According to DFT-r2SCAN, orthorhombic Ga3AlNAs3 (Pmm2) has a lattice parameter along the a axis of 3.759 Å, a unit cell dimension b of 7.686 Å, a lattice parameter c of 5.291 Å, a mass per unit volume of 5.160 g/cc, an average nearest-neighbor distance ⟨dNN⟩ of 2.214 Å and a mean bond length at the N site for 4-fold coordination of 2.049 Å.
At the DFT-r2SCAN level, a neutral B interstitial defect (B_i) in monoclinic Co6NiSi7 (C2/m) (28 atoms per supercell, pure elements as reference) (remark: doubtful: it includes the strain energy of another functional's geometry) shows a defect formation energy of 2.79 eV.
At the r²SCAN+D3(BJ) level, a neutral I vacancy (V_I) (site 1 of 2) in hexagonal AgI (silver(I) iodide) (P6_3mc) (I-rich limit, 32-atom supercell) shows a defect formation energy of 3.09 eV.
According to DFT-r2SCAN, a neutral In antisite on the Sc site (In_Sc) in tetragonal Sc2HfInC (P4/mmm) (periodic cell with 30 atoms) has an average outward displacement of the defect's nearest neighbors of 0.035 Å and a largest displacement of a host atom of 0.056 Å.
At the DFT-PBEsol level, MnAu6Ag2 (C2/m) shows a cell volume per atom of 16.6 Å³ per atom.
According to DFT-r2SCAN, a neutral Hf antisite on the Sn site (Hf_Sn) in hexagonal Hf4SnAsN2 (P-6m2) (32 atoms per supercell, pure elements as reference) (remark: doubtful) has a defect formation energy of 0.48 eV.
According to DFT-r2SCAN, tetragonal HfTi4N4 (I4/m) has an enthalpy of formation of -1.77 eV/atom.
At the DFT (LDA) level, the (010) surface of InGa2P2Sb (Imm2) (8.2 Å film) (remark: doubtful: it includes the strain energy of another functional's geometry) shows a surface energy per unit area of 0.73 J m-2.
According to r²SCAN+SOC, a (100) slab of orthorhombic HfV2P (Cmcm) (film 6.7 angstroms in thickness) (remark: doubtful: it includes the strain energy of another functional's geometry) has a surface energy per unit area of 2.77 J m-2.
According to DFT-HSE06, a (010) slab of monoclinic LaN2 (C2/c) (film 4.1 angstroms in thickness) (remark: doubtful: it includes the strain energy of another functional's geometry) has a surface energy per unit area of 1.12 J m-2.
According to DFT-r2SCAN, a (001) slab of orthorhombic V2Pd3 (Cmcm) (film 8.7 angstroms in thickness) has a surface energy per unit area of 1.73 J m-2.
At the DFT-HSE06 level, the (101) surface of Cs2SeF4Cl2 (I4/m) (5.8 Å film) shows an ionization potential (IP) of 6.75 eV.
At the r²SCAN+D3(BJ) level, a neutral C vacancy (V_C) (site 3 of 3) in orthorhombic Ta2W3C5 (Amm2) (periodic cell with 30 atoms) shows a DOS within ~0.4 eV of EF of 0.419 states/eV per atom.
At the DFT-HSE06 level, a (100) slab of monoclinic RbAgO2 (C2/c) (film 16.3 angstroms in thickness) shows a surface energy per unit area of 0.45 J m-2.
At the SG4 level, a neutral Ca-on-La antisite in CaLaSe2 (P4/mmm) (32-atom cell, from the pure elements) (remark: doubtful: it includes the strain energy of another functional's geometry) shows a defect formation energy of 0.12 eV.
At the vdW-DF3-opt2 level, the (10-10) surface of KAg2 (P63/mmc) (14.9 Å film) (remark: doubtful: it includes the strain energy of another functional's geometry) shows a surface energy per unit area of 0.42 J m-2.
According to DFT-PBEsol, a (001) slab of tetragonal Co2Pt (I4_1/amd) (film 16.4 angstroms in thickness) has a net spin moment of 1.32 μ_B/atom.
At the DFT-PBEsol level, a (110) slab of tetragonal ordered MgS0.5Se0.5 (I-42d) (film 6.1 angstroms in thickness) shows an ionization potential (IP) of 6.00 eV.
At the r²SCAN+D3(BJ)-ATM level, F-site Br (Br_F) (3-fold site) in monoclinic Rb3LuF6 (C2/m) (1 of 18 replaced) shows a substitutional energy of 2.25 eV.
At the HSE12s level, a neutral Pt antisite on the Rh site (Pt_Rh) in trigonal Mg3RhPt2In3 (P31m) (periodic cell with 54 atoms) shows a DOS within ~0.4 eV of EF of 0.361 states/eV per atom.
At the BEEF-vdW level, a neutral Rh vacancy (V_Rh) in tetragonal Rh4Ni (I4/m) (periodic cell with 30 atoms) shows a DOS within ~0.4 eV of EF of 1.600 states/eV per atom.
According to DFT-r2SCAN, a (100) slab of monoclinic BaAg2SiSe2Te2 (C2) (film 11.0 angstroms in thickness) (remark: doubtful: the cells may differ in a second way, such as a distortion that only some of them made, so their differences needn't come from the stated change) has a calculated Eg (direct) of 1.418 eV.
According to DFT-HSE06, the (101) surface of Ge4Si (I41/amd) (11.8 Å film, hydrogen-capped) has a calculated Eg (direct) of 1.453 eV and a γ (relative to bulk and molecular H2) of 0.258 J m-2. As measured, Si0.2Ge0.8 (hexagonal (lonsdaleite, 2H) random alloy, P63/mmc) has a band gap of 0.57 eV (nanostructure, 4 K, photoluminescence).
At the DFT-PBEsol level, Pd-site Cu (Cu_Pd) in tetragonal HfZr2Pd (P4/mmm) (1 of 8 replaced) shows a DOS within ~0.4 eV of EF of 0.877 states/eV per atom.
At the r²SCAN+D3(BJ) level, a neutral C vacancy (V_C) (next to 6 Ti) in hexagonal Ti2MoC2Si (P6_3mc) (48 atoms per supercell, pure elements as reference) shows a defect formation energy of 2.30 eV.
At the DFT (LDA) level, Ru-site Fe (Fe_Ru) (next to 8 Al) in tetragonal TiTa2Ru5Al2 (P4/mmm) (10% Fe-doped) shows a DOS within ~0.4 eV of EF of 0.541 states/eV per atom.
According to DFT-PBEsol, a (110) slab of tetragonal FeCo5 (P4/mmm) (film 6.9 angstroms in thickness) has a work function Φ of 4.73 eV.
At the DFT-r2SCAN level, HfTiSn (P63/mmc) shows a cell volume per atom of 20.0 Å³ per atom.
According to PET-MAD-S 1.6 (machine-learned potential), a neutral Se vacancy (V_Se) in monoclinic Sc4AuSeS2 (P2/m) (32 atoms per supercell, pure elements as reference) has a defect formation energy of 3.89 eV.
According to DFT-PBEsol, orthorhombic ordered InTe0.5S0.5 (Pmn2_1) has a reciprocal of the direction-averaged inverse hole effective mass of 0.428 mₑ, a VRH shear modulus G of 17.81 GPa, an isotropic Young's modulus in the Voigt–Reuss–Hill (VRH) scheme of 44.51 GPa, an ω_max(Γ) of the simulation cell of 282.9 cm-1, a Hill-averaged Poisson ratio of 0.250 and an aggregate compressional wave velocity VP of 3.006 km/s.
At the DFT-PBEsol level, Si-site Co (Co_Si) (next to 4 Si) in orthorhombic GeSi2 (Pmna) (1 of 16 replaced) (remark: doubtful) shows a net magnetic moment of the simulation cell (spin only) of 0.105 Bohr magnetons and a largest on-site spin moment of 0.055 Bohr magnetons.
At the CAM-B3LYP level, O-site H (H_O) (6-fold site) in tetragonal BaMgO2 (P4/nmm) (1 of 16 replaced) (remark: doubtful: the cell isn't fully relaxed) shows a calculated maximum gap around the Fermi energy of 4.984 eV, a calculated energy separation between the highest filled and lowest empty states of 0.000 eV, a net magnetic moment of the simulation cell (spin only) of 0.500 Bohr magnetons and a largest on-site spin moment of 0.024 Bohr magnetons.